- Ti3CuRh2 (P4/mmm): HSE06 hybrid DFT electronic density of states near the Fermi level (within about 0.2 eV) 0.554 states/eV per atom
- ZnRh2NiC (P4/mmm): HISS computed energy gap 0.00 eV
- CuPt-ordered In2PAs (R3m): r2SCAN meta-GGA computed smallest valence-to-conduction band gap at the same k-point 0.473 eV
- Cd3STe2 (#156): HSE12s+SOC computed smallest valence-to-conduction band gap at the same k-point 0.724 eV
- Ga2CuAuO4 (#187): WC cell volume per atom 11.6 Å^3/atom
- Tl2ZnSiTe4 (I-42m): BEEF-vdW bulk elastic modulus 21 GPa
- ZnAgCuSiSTe3 (#1): HISS (remark: doubtful) hole conductivity effective mass (directional harmonic mean) 0.470 m_e
- GaNaSi (#194): DFT-LDA (remark: doubtful: it includes the strain energy of another functional's geometry) ΔHf -0.06 eV/atom
- ZnS (R3m): r2SCAN meta-GGA lowest zone-centre optic mode frequency (negative when imaginary) 57.64 cm-1
- Mg2HgZn2Se5 (I-4m2): HISS+SOC computed smallest valence-to-conduction band gap at the same k-point 2.148 eV
- Cu3Ti-type SnCu3, (010) plane strained biaxially by -3.6%: r2SCAN meta-GGA (remark: doubtful) strain energy 19.32 meV per atom
- NaIBr6 (#148): PET-MAD-S 1.6+D3(BJ) (machine-learned potential) cell volume per atom 31.9 Å^3/atom
- InYKCsCl6 (#146): r2SCAN meta-GGA effective mass of electrons 1.08 m_e
- NaTe (#160): HSE06 hybrid DFT density 3.852 g/cm^3, average nearest-neighbor distance ⟨dNN⟩ 3.002 Å, unit-cell parameter a 4.995 Å, c 18.03 Å, mean first-shell distance ⟨R⟩ for the Te site 2.813 Å
- Ca2P2O7 (#12): DFT (PBEsol) effective mass of electrons 0.51 m_e
- ordered Cd0.2Zn0.8O (#160): r²SCAN+D4 (remark: doubtful) mean clamped-ion dielectric constant 5.249, long-wavelength refractive index n∞ averaged over polarisation directions 2.291
- Cu4CoTa (#216): PET-OMat-S (machine-learned potential) polycrystalline longitudinal sound velocity 5.010 km/s, transverse wave speed cT in a polycrystalline solid 2.555 km/s, Debye temperature from elastic constants 367.0 K
- Pb3Sn2Se4Te (R3m): r²SCAN+rVV10 cell volume per atom 29.1 Å^3/atom
- Ga3AlP2Sb2 (#5), (100) plane strained biaxially by -3%: r2SCAN meta-GGA cell volume per atom 23.4 Å^3/atom
- Zn2MgBeS4 (#111): M06-SX computed energy gap 4.30 eV
- cubic antiperovskite Sr3NBi: DFT (PBEsol) unit-cell parameter a 5.179 Å, density 5.807 g/cm^3, average nearest-neighbor distance ⟨dNN⟩ 2.804 Å, Bi–neighbour distance averaged over the 12 closest atoms 3.662 Å [observed: a = 5.207 Å (Guinier powder XRD)]
- VN (#109): HSE06 hybrid DFT computed energy gap 0.39 eV [observed: VN (NaCl type, Fm-3m): band gap 0 eV (a metal, no gap)]
- NiPt2Co (#123): MS0 (remark: doubtful: the cell isn't fully relaxed) ΔHf -0.22 eV/atom
- PtV8 (#139): r²SCAN+SOC electronic density of states near the Fermi level (within about 0.2 eV) 0.993 states/eV per atom
- Zn2Cd2S3Te (#156): r2SCAN meta-GGA lowest zone-centre optic mode frequency (negative when imaginary) 28.31 cm-1, lattice thermal conductivity (κxx + κyy + κzz)/3 at 300 K 3.323 W/m·K, lattice contribution to the thermal conductivity normal to the c axis at 300 K 3.782 W/m·K, isotropic average of the lattice thermal conductivity tensor at 300 K in the absence of isotopic disorder 3.385 W/m·K
- InCdRh (#74): HSE06 hybrid DFT polycrystalline longitudinal sound velocity 4.374 km/s, transverse wave speed cT in a polycrystalline solid 2.350 km/s, Debye temperature from elastic constants 283.5 K
- CaPb3Te2Br4 (Pm): DFT-LDA hole conductivity effective mass (directional harmonic mean) 2.862 m_e
- Y2CS (#160), (11-20) plane strained biaxially by -2.25%: PET-OMAD-S (machine-learned potential) strain energy 13.43 meV per atom, average in-plane stress (tensile positive) -5.248 GPa
- NbRh2Al (Fm-3m): HSE06 hybrid DFT (remark: doubtful) lowest zone-centre optic mode frequency (negative when imaginary) -116.1 cm-1
- Cu2CaSiO4 (#121): HSE06 hybrid DFT (remark: doubtful: it relaxed to a cell whose proportions differ from the given one's by over 8%) cell volume per atom 12.1 Å^3/atom
- Al3RhRu2 (#65): r2SCAN meta-GGA electronic density of states near the Fermi level (within about 0.2 eV) 0.609 states/eV per atom
- Fe2PbO4 (Fd-3m): r2SCAN meta-GGA (remark: not the ground state) cell volume per atom 13.0 Å^3/atom